| Formula | Space group | Case | lab value | Functional | Remark | Result |
|---|---|---|---|---|---|---|
| (0 1 0) Sr3Mg2Al4 surface | No. 12 | 9.6 Å film | - | HSE06 | - | calculated band gap 0.0 eV |
| MoAlSb | - | (100)-cut slab, about 9 Å thick, with Tl for the outermost Al | - | LDA | - | density of states within about 0.2 eV of the Fermi level 0.724 states/eV per atom |
| Fe2CoPd | No. 123 | - | - | SevenNet-l3i5 (machine-learned potential) | - | formation energy -0.1 eV/atom |
| YNiGe2 | Cmcm | (001) surface, 4.1 Å film | - | r2SCAN | - | mean distance to the nearest neighbour 2.519 Å; distance between the film's outermost nuclei 2.223 Å; shortest distance between two atoms 2.376 Å |
| (0 1 0) lithium orthoantimonate surface | No. 13 | 12.2 Å film | - | EV93 | - | electron affinity 3.7 eV |
| RuCuAl2 | Fm-3m | (110) surface, 10.5 Å film | - | rev-vdW-DF2 | - | density of states within about 0.2 eV of the Fermi level 0.420 states/eV per atom |
| CePd2Ge2 | No. 139 | - | ordered moment = 0.85 μB (ThCr2Si2-type tetragonal, powder, for Ce, 1.8 K, neutron diffraction) | SCAN+rVV10 | - | density of states within about 0.4 eV of the Fermi level 0.963 states/eV per atom; spin polarisation near the Fermi level 38.68 %; largest spin moment on one atom 0.789 μB |
| La6RhCo | R-3 | - | - | r2SCAN | - | lattice constant a 6.875 Å; lattice constant c 19.89 Å; density 6.089 g/cm³; mean distance to the nearest neighbour 2.782 Å; shortest distance between two atoms 2.770 Å |
| BaMg2 | No. 194 | - | - | optB88-vdW | - | density of states within about 0.4 eV of the Fermi level 0.834 states/eV per atom |
| Nb3TiC2Ge2 | P3m1 | (11-20) surface, 7.9 Å film | - | r2SCAN | - | density of states within about 0.2 eV of the Fermi level 0.489 states/eV per atom |
| tetragonal strontium hafnium oxide | No. 140 | - | - | r2SCAN | - | volume 14 Å³/atom |
| (11-20) NiAu2Sb6 surface | No. 162 | 10.2 Å film | - | HSE06 | - | calculated band gap 0.0 eV |
| (0 1 0) RbK2Cl3 surface | No. 71 | 9.5 Å film | - | PBEsol | - | electron affinity 1.2 eV |
| K2AgCoH6 | P-3m1 | (11-20) surface, 8.4 Å film | - | optB88-vdW | - | ionization energy 3.5 eV |
| (0 1 0) NaTmS2O8 surface | No. 11 | 6.9 Å film | - | HSE06 | - | net magnetic moment 0.2 μB/atom |
| Rb2MnSe2 | Ibam | neutral Rb vacancy, 30-atom cell | - | r2SCAN | not the ground state | mean outward shift of the defect site's first shell of neighbours -0.025 Å; largest shift of a host atom 0.287 Å |
| InGa3P2Sb2 | R3m | neutral Sb vacancy (next to 1 Ga and 3 In), 32-atom cell | - | r2SCAN | - | mean outward shift of the defect site's first shell of neighbours -0.305 Å; largest shift of a host atom 0.548 Å |
| Ag3Br2Cl2 | P-1 | - | - | vdW-DF2 | - | lowest optical phonon at the zone centre (negative if imaginary) 27.25 cm⁻¹ |
| Cs2UI4Br2 | I4/mmm | - | - | rMS-RPBEl | - | net magnetic moment 0.2 μB/atom |
| Hf4AlP | No. 97 | - | - | PBEsol | - | formation energy -0.7 eV/atom |
| Sc3Bi2Te | No. 15 | - | - | MACE-MPA-0 (machine-learned potential) | - | elastic Debye temperature 249.7 K |
| (1 0 0) LaAu2Ag2 surface | No. 139 | 6.0 Å film | - | r²SCAN+SOC | - | work function 3.5 eV |
| ScWCr4 | F-43m | - | - | PBEsol | - | bulk modulus 231 GPa |
| Zr2MoRh | No. 123 | neutral vacancy on the Mo sublattice, 32-atom cell | - | r2SCAN | - | density of states within about 0.4 eV of the Fermi level 0.860 states/eV per atom |
| In3Ga3Se8 | No. 166 | Cl atom occupying a Se lattice site (next to 2 Ga and 2 In), 1 in 16 | - | r²SCAN+D3(BJ)-ATM+SOC | doubtful: it includes the strain energy of another functional's geometry | substitution energy -0.1 eV |
| scandium orthoniobate | No. 15 | - | - | HSE06 | - | volume 11 Å³/atom |
| Sr4PdZn3 | Pmm2 | neutral Zn vacancy (site 3 of 3), 32-atom cell | - | r2SCAN | - | density of states within about 0.4 eV of the Fermi level 0.679 states/eV per atom |
| ZrRhSb | F-43m | - | - | DSH | - | calculated widest gap near the Fermi level 1.351 eV; calculated gap between filled and empty levels 1.351 eV |
| Zr5TaC2N4 | No. 187 | neutral vacancy on the C sublattice, 48-atom cell | - | r2SCAN | - | density of states within about 0.4 eV of the Fermi level 0.259 states/eV per atom |
| Sr2Pt4NiGe3 | No. 115 | - | - | MACE-MPA-0 (machine-learned potential) | - | formation energy -0.7 eV/atom |
| Sr4PSbI2 | No. 10 | - | - | HSE06 | - | calculated widest gap near the Fermi level 1.728 eV; calculated gap between filled and empty levels 1.728 eV |
| Ca2HfZrSb4 | No. 10 | neutral Sb antisite on the Hf site, 32-atom cell, from the pure elements | - | rSCAN | doubtful: it includes the strain energy of another functional's geometry | formation energy 2.4 eV |